Calculations on HfTiGeSi3 in C2 ((001) biaxial strain, ε = +2.4%) with PW91 yield a DOS within ~0.2 eV of E_F of 0.352 states/eV per atom.
With GFN1-xTB (tight binding), we obtain for Ti3VC2N2 in R3m ((0001) biaxial strain, ε = -4.5%) a volume per atom of 8 Å3/atom.
With PBE+D3(BJ), we obtain for Be2Ge in Fm-3m a DOS within ~0.2 eV of E_F of 0.077 states/eV per atom.
Calculations on Pd in Fm-3m (-2% biaxial strain in the (110) plane) with DFT-PBE yield a DOS within ~0.2 eV of E_F of 2.152 states/eV per atom, a mean Fermi velocity ⟨v_F⟩ of 2.877 10⁵ m/s and an average in-plane stress (σ_xx + σ_yy)/2 (tensile > 0) of -4.418 GPa.
With DFT-PBEsol, we obtain for α-caesium chloride in Pm-3m ((001) biaxial strain, ε = -1.5%) a volume per atom of 33 Å3/atom. Measurements on unstrained CsCl (Pm-3m) find a volume of 34.84 Å³/atom (diffraction).
Calculations on Sr2NbZrO6 in P4/mmm with PW91 yield a DOS within ~0.2 eV of E_F of 0.228 states/eV per atom.
With PBE+D3(BJ), we obtain for VSn2S4Se2 in P3m1 a magnetic moment per atom of 0.1 μB per atom.
With DFT-PBEsol, we obtain for Ag in Fm-3m a volumetric mass density of 10.75 g/cm3, an average distance from each atom to its closest neighbor of 2.867 Å, a unit cell dimension a of 4.055 Å and an average nearest-neighbor distance at the 12-coordinate Ag site of 2.867 Å. Experimentally, Ag (Fm-3m) has a density of 10.5 g/cm³ (cubic close-packed) and a = 4.09 Å (fcc, 300 K, derived from recommended density).
With AM05, we obtain for AlPO4 (aluminium orthophosphate) in I-4 (uniaxial [110] strain of -1.2%) a strain energy per atom of 0.212 meV/atom and a uniaxial stress (tension positive) of -0.375 GPa.
Calculations on SnGe7 in P3m1 with RPBE yield a heat of formation of 0.0 eV/atom.
Calculations on HfNb2TaC4 in R3m with DFT (r2SCAN) yield a DOS within ~0.2 eV of E_F of 0.287 states/eV per atom.
With DFT (LDA), we obtain for Hf2ZrTi2N5 in R3m ((0001) biaxial strain, ε = -1.5%) a unit cell dimension a of 3.045 Å, a length of lattice vector c of 38.26 Å, a volumetric mass density of 9.953 g/cm3, an average distance from each atom to its closest neighbor of 2.157 Å, a shortest Hf–neighbor distance in the first coordination shell of 2.187 Å and a first-shell Hf bond distance (max.) of 2.212 Å.
With DFT-PBE, we obtain for InGa3B2N6 in P3m1 a harmonic average of the effective mass of holes over crystal directions of 0.745 mₑ.
With DFT (LDA), we obtain for WGeSiS6 in P2 a CBM effective mass of 0.61 mₑ.
With DFT-PBEsol, we obtain for TaNbC in P3m1 ((11-20) biaxial strain, ε = -1.5%) (remark: doubtful) a mean Fermi velocity ⟨v_F⟩ of 3.088 10⁵ m/s.
With rev-vdW-DF2, we obtain for Pb2Bi2Se5 in P-3m1 a heat of formation of -0.5 eV/atom.
Calculations on HfZrS4 in Pc with DFT-PBE yield a volumetric mass density of 5.491 g/cm3, an average distance from each atom to its closest neighbor of 2.533 Å, a unit cell dimension a of 6.091 Å, a b of 6.407 Å, a length of lattice vector c of 6.167 Å and a β (conventional cell) of 90.35 deg.
With DFT-PBEsol, we obtain for SnGeTe2 in P4/mmm a heat of formation of -0.2 eV/atom.
With hybrid DFT (HSE06), we obtain for PbGeSiO6 in P2 (lattice fixed to that of SnGeSiO6) a computed direct gap E_g,dir of 3.132 eV.
With PET-OMat-S (machine-learned potential), we obtain for paraelectric hexagonal yttrium manganate ((10-10) biaxial strain, ε = +2%) a strain energy per atom of 7.352 meV/atom and an average in-plane stress (σ_xx + σ_yy)/2 (tensile > 0) of 4.437 GPa.
With DFT (r2SCAN), we obtain for columbite titanium(IV) oxide a bulk modulus K of 231 GPa. As measured, it has a bulk modulus of 206 GPa (quasi-hydrostatic compression in a laser-heated diamond anvil cell).
Calculations on NaNdS2 in R-3m (+1% biaxial strain in (0001), no Poisson relaxation) with DFT-PBE yield a lowest zone-center optical phonon frequency (negative if imaginary) of 103.1 1/cm.
With DFT (r2SCAN), we obtain for H4MnO2BrCl in Cm a largest on-site spin moment of 4.561 μ_B.
Calculations on TaNbC2 in P-6 (-1.6% biaxial strain in the (0001) plane) with DFT-PBEsol yield a (0001) out-of-plane strain of 1.262 %.